First-principles data

With r2SCAN+rVV10, we obtain for rhombohedral samarium a cell length a of 3.651 angstrom and a cell parameter along the c axis of 26.235 angstrom. Measurements on it find a = 3.629, c = 26.207 Å (α, 298 K). With r2SCAN0, we obtain for NaGe3P3 (space group Pmc21) a cell length a of 3.607 angstrom, a b of 8.409 angstrom and a cell parameter along the c axis of 10.409 angstrom. When NaGe3P3 (Pmc21) is measured, a = 3.628, b = 8.407, c = 10.332 Å (93 K, diffraction, on the paper's own axes). Calculations on InCl3 (indium(III) chloride) (space group C2/m, no. 12) with vdW-DF2 yield a cell length a of 6.655 angstrom, a b of 11.499 angstrom, a cell parameter along the c axis of 6.418 angstrom and a β angle of 109.86 degrees. Experimentally, it has a = 6.415, b = 11.09, c = 6.292 Å (229.99 K, X-ray diffraction, on the paper's own axes). With rev-vdW-DF2, we obtain for Fe2P-type Pd2Ge a cell length a of 6.762 angstrom and a cell parameter along the c axis of 3.434 angstrom. In the lab, Pd2Ge (P-62m) shows a = 6.673, c = 3.386 Å (Fe2P type). Calculations on ReB4 (rhenium tetraboride) (space group P6_3/mmc, no. 194) with r2SCAN yield a cell length a of 2.927 angstrom and a cell parameter along the c axis of 10.788 angstrom. In experiments on ReB4 (P63/mmc), a = 2.93, c = 10.815 Å (hexagonal, puckered boron layers linked by B2 dumbbells, 300 K, synchrotron powder XRD). With MS2, we obtain for scheelite-type PbWO4 (space group I41/a) a cell length a of 5.464 angstrom and a cell parameter along the c axis of 11.991 angstrom. As measured, PbWO4 (I41/a) has a = 5.463, c = 12.055 Å (stolzite). With r2SCAN+rVV10, we obtain for SmRh2 (space group Fd-3m) a cell length a of 7.523 angstrom. Measurements on it find a = 7.539 Å (MgCu2 type). Calculations on NaCeP2Se6 (space group P21/c) with revPBE+D3 yield a cell length a of 11.835 angstrom, a b of 7.529 angstrom, a cell parameter along the c axis of 11.489 angstrom and a β angle of 111.47 degrees. With BEEF-vdW, we obtain for LaAgSb2 (space group P4/nmm) a cell length a of 4.476 angstrom and a cell parameter along the c axis of 10.976 angstrom. In the lab, it shows a = 4.391, c = 10.848 Å (tetragonal ZrCuSi2-type, powder XRD). With optB86b-vdW, we obtain for rutile tin dioxide a cell length a of 4.787 angstrom and a cell parameter along the c axis of 3.229 angstrom. In the lab, SnO2 (P42/mnm) shows a = 4.736, c = 3.187 Å (diffraction). Calculations on zircon erbium orthovanadate with r2SCAN yield a cell length a of 7.060 angstrom and a cell parameter along the c axis of 6.233 angstrom. Experimentally, it has a = 7.1, c = 6.279 Å (zircon). Calculations on USi3 (space group Pm-3m) with optB88-vdW yield a cell length a of 4.059 angstrom. In the lab, it shows a = 4.04 Å (Cu3Au type).